Calculated properties

PBEsol predicts that tetragonal IrNi₂Si₆ [I4/mmm] (at 4.5 GPa) has a volume of 13 Å³ per atom.
HSE06@PBE predicts that trigonal In₆Ga₂Se₅S₃ [P3m1] (+1.5% uniaxial strain along [1-100]) has a computed smallest direct gap of 0.977 eV.
PBE predicts that a sheet of SnO has a computed band gap of 2.4 eV.
r2SCAN+rVV10 gives rhombohedral SbFeO₃ [R3m] (+1.5% uniaxial strain along [0001]) a magnetic moment of 0.0 μB per atom.
vdW-DF-cx gives Rb2AgMnF6 [Fm-3m] (+0.8% uniaxial strain along [111]) a magnetic moment of 0.4 μB per atom.
r2SCAN+D4 gives trigonal In₃GaTe₂Se₂ [P3m1] (+2% uniaxial strain along [1-100]) an electron effective mass of 0.10 electron masses.
GW (G0W0 from PBE) predicts that trigonal ScInGaN₃ [P3m1] (+0.75% uniaxial strain along [1-100]) has a computed smallest direct gap of 1.309 eV.
PBEsol gives tetragonal LaYAl₂O₆ [P4/mmm] an electron effective mass of 0.49 electron masses.
LDA predicts that tetragonal InPS₄ [I4̄] (+2% biaxial strain in the (001) plane) has a volume of 23 Å³ per atom. In the lab, unstrained InPS4 (I-4) shows a volume of 23.87 Å³/atom (diffraction).
PBE0@PBE predicts that rhombohedral GaAlO₃ [R3c] has a computed smallest direct gap of 6.495 eV. Measurements on GaAlO3 (alloy, R-3c) find a band gap of 6.45 eV (film, XPS energy-loss onset).
PBEsol gives Ba4BiAsSb2O12 [I4/mmm] (-1% uniaxial strain along [001]) a mean transverse strain of 0.225 %.
GFN1-xTB (tight binding) gives monoclinic InGa₂P₃ [Cm] (+2.25% uniaxial strain along [100]) a volume of 24 Å³ per atom.
PBEsol predicts that tetragonal HfCoNiSi₂ [I4̄m2] has a volume of 13 Å³ per atom.
PBE gives orthorhombic Zr₃HfO₈ [Amm2] (remark: doubtful) a hole mass (harmonic mean over directions) of 1.592 m_e.
PBEsol gives chalcopyrite MgSiN₂ (-1.6% uniaxial strain along [001]) a volume of 11 Å³ per atom.
PBEsol+D3 predicts that orthorhombic MgCdZn₂O₄ [Ima2] has an electron effective mass of 0.19 electron masses.
PET-OMat-S (machine-learned potential) gives hexagonal BeSiN₂ [P6̄m2] (remark: without LO-TO splitting) a highest zone-center phonon of 1015 cm⁻¹.
PET-OMAD-S (machine-learned potential) gives tetragonal Hf₂Si₂PI [P4mm] a lowest optical phonon at the zone centre (negative if imaginary) of 72.25 cm⁻¹.
PBE0@PBE predicts that PbFCl-type CaFCl has a computed smallest direct gap of 8.221 eV.
PBE gives trigonal ScIn₃O₆ [P3̄m1] a volume of 14 Å³ per atom.
LDA predicts that Mn2GaB [Pmn21] has a magnetic moment of 0.8 μB per atom.
PBEsol gives ZrO2 [P42/nmc] (at 1.5 GPa) a volume of 11 Å³ per atom. Experimentally, ZrO2 (P42/nmc) at ambient pressure has a volume of 11.13 Å³/atom (diffraction).
r2SCAN gives rhombohedral NiRu [R3̄m] a formation energy of 0.2 eV per atom.
r2SCAN predicts that trigonal AgNi₂Al [P3m1] has a magnetic moment of 0.3 μB per atom.